DFT results

We ran r2SCAN-L on AlAs2Ti5Zr (Amm2, No. 38) and found that its calculated band-gap energy is 0.00 eV.
When C4H2N2O4 (P2_1/c, No. 14) (3 GPa) is calculated with HSEsol, the calculated band-gap energy is 3.60 eV.
We ran vdW-DF2 on Cd2CsNaP2 (P4mm, No. 99) (with the lattice vectors of CsNaMg2P2) (remark: doubtful: the gap is so narrow that the bands may be crossed or inverted) and found that its calculated band-gap energy is 0.14 eV.
We ran LDA on Ag2MoBr6 (R-3) and found that its calculated band-gap energy is 0.00 eV.
When Cl6GaSb (R-3, No. 148) is calculated with DD-r2SCANH, the calculated band-gap energy is 3.42 eV.
When Co3FeSi2 (C2/m, No. 12) (2.5 GPa) is calculated with HSE12s, the calculated band-gap energy is 0.00 eV.
When Ge3Se5Sn2 (Immm, No. 71) is calculated with MS-B86bl, the calculated band-gap energy is 0.00 eV. In the lab, Sn0.40Ge0.60Se (Pnma) shows a band gap of 1.05 eV (nanostructure, diffuse reflectance).
When OsTa4 (I4/m, No. 87) is calculated with r2SCAN, the calculated band-gap energy is 0.00 eV.